r2SCAN meta-GGA run on zinc-blende BP, +0.75% uniaxial deformation along [111] finished: energy relative to the unstrained cell = 0.819 meV/atom, uniaxial stress, positive in tension = 3.134 GPa
EAM (force field) run on Ta [Im-3m], at 1.5 GPa finished: volume = 17.9 Å³/atom; vs experiment: Ta (Im-3m) at ambient pressure: volume = 18.06 Å³/atom (diffraction)
PET-OMAD-S (machine-learned potential) run on Al3NAs2 [I-4m2, no. 119] finished: energy of formation = -0.50 eV/atom
LAK run on AlAs, +1.5% uniaxial deformation along [111] finished: volume = 23.8 Å³/atom; vs experiment: unstrained AlAs (F-43m): volume = 22.67 Å³/atom (diffraction)
PET-OMAD-S (machine-learned potential) run on ordered Mo3Si0.5Ge0.5 [Pm-3, no. 200] finished: shear modulus (Hill average) = 128.9 GPa, Young's modulus (Hill average) = 328.1 GPa, highest zone-centre vibration of the computed cell = 324.5 cm⁻¹, energy of mixing from Mo3Si and Mo3Ge in the Pm-3n structure = 1.387 meV/atom, Poisson's ratio (Hill average) = 0.273, longitudinal speed of sound in a polycrystal = 6.538 km/s
DFT (PBE) run on Ge2Si [I41/amd, no. 141], under biaxial strain of +1% in the (001) plane finished: calculated smallest direct gap = 0.463 eV
DFT (PBEsol) run on alpha-AlF3 [R-3c, no. 167] (remark: doubtful) finished: lowest optical phonon at the zone centre (negative if imaginary) = 104.3 cm⁻¹
PBEsol+D3(BJ) run on Ag2ZnGe [F-43m, no. 216] (remark: doubtful: it includes the strain energy of another functional's geometry) finished: energy of formation = 0.15 eV/atom
WC run on Sc4AgRh3 [Im-3m, no. 229] finished: calculated band gap = 0.00 eV
DFT (PBEsol) run on ordered KMgSb0.5P0.5 [Imma, no. 74] finished: static permittivity = 13.3
r2SCAN0 run on BeZnS2 [P-4m2, no. 115] finished: calculated smallest direct gap = 5.137 eV
DFT (PBEsol) run on Al2Cu [Immm, no. 71] finished: density of states within about 0.2 eV of the Fermi level = 0.340 states/eV per atom, mean Fermi velocity = 10.84 10⁵ m/s, shear modulus (Hill average) = 32.20 GPa, Young's modulus (Hill average) = 87.88 GPa, Poisson's ratio (Hill average) = 0.364, longitudinal speed of sound in a polycrystal = 5.745 km/s; vs experiment: Al2Cu (I4/mcm): shear modulus = 41.4 GPa (4.2 K, ultrasonic pulse-echo), Young's modulus = 103 GPa, Poisson's ratio = 0.34
LCBOP (force field) run on cubic diamond (C), under biaxial strain of -0.8% in the (001) plane finished: energy relative to the unstrained cell = 2.663 meV/atom, mean in-plane stress, positive in tension = -9.492 GPa
PET-OMat-S (machine-learned potential) run on AlSb [F-43m] finished: volume = 30.2 Å³/atom; vs experiment: volume = 28.86 Å³/atom (diffraction)
DFT (PBEsol) run on InN, under biaxial strain of -3% in the (0001) plane finished: elastic Debye temperature = 366.1 K; vs experiment: unstrained InN (P63mc): Debye temperature = 660 K (calorimetric, fit over narrow temperature range, heat capacity Debye fit)
MACE-MPA-0+D3(BJ) (machine-learned potential) run on rutile SnO2 [P42/mnm], -2% biaxial strain in the (001) plane (remark: without LO-TO splitting) finished: top optical phonon = 764 cm-1; vs experiment: unstrained SnO2 (rutile, P42/mnm): highest zone-centre phonon = 782 cm⁻¹ (single crystal, B2g, Raman active)